Q: What does DFT-PBE give for AuSn2 intermetallic (#139)?
A: The heat of formation is -0.06 eV atom⁻¹.
In experiments on AuSn2 (Pbca), the formation enthalpy is -0.1472 eV/atom (solution calorimetry).

Q: What does MACE-MPA-0 (machine-learned potential) give for CaMgNb2P4 (calcium magnesium niobium phosphide) (#123)?
A: The heat of formation is -0.58 eV atom⁻¹.

Q: What does DFT-PBE give for CrMnSe2 (chromium manganese selenide) (#123)?
A: The heat of formation is -0.32 eV atom⁻¹.

Task: estimate the PBEsol+D3(BJ)-ATM result for BiSbSe3 (Pnma) (remark: doubtful: it includes the strain energy of another functional's geometry).
Answer: heat of formation -0.30 eV atom⁻¹

Q: What does SevenNet-l3i5 (machine-learned potential) give for Sn5Ge3O8 (#99) (P4mm order with 33% unlike pairs) (remark: doubtful: it includes the strain energy of another functional's geometry)?
A: The heat of formation is -1.18 eV atom⁻¹.

Task: estimate the PET-OMat-S (machine-learned potential) result for Sn4SSe2Te (#47).
Answer: heat of formation -0.38 eV atom⁻¹

Task: estimate the DFT-PBEsol result for MgCdZn2Te4 (magnesium cadmium zinc telluride) (#8).
Answer: heat of formation -0.48 eV atom⁻¹

Task: estimate the DFT-r2SCAN result for Fe4CoNi (Pm) (remark: doubtful: it includes the strain energy of another functional's geometry).
Answer: heat of formation -0.05 eV atom⁻¹

Q: What does DFT-PBEsol give for a freestanding sheet of InBiSTe2?
A: The heat of formation is -0.23 eV atom⁻¹.

Q: What does WC give for NaLiLa2Ti4O12 (#1) (remark: doubtful: it includes the strain energy of another functional's geometry)?
A: The heat of formation is -3.11 eV atom⁻¹.

Task: estimate the DFT-PBEsol result for InVO4 (P-421m).
Answer: heat of formation -1.92 eV atom⁻¹

Task: estimate the PET-OMat-S (machine-learned potential) result for ZrTiCl6 (zirconium titanium chloride) (#162) (remark: doubtful: it includes the strain energy of another functional's geometry).
Answer: heat of formation -1.89 eV atom⁻¹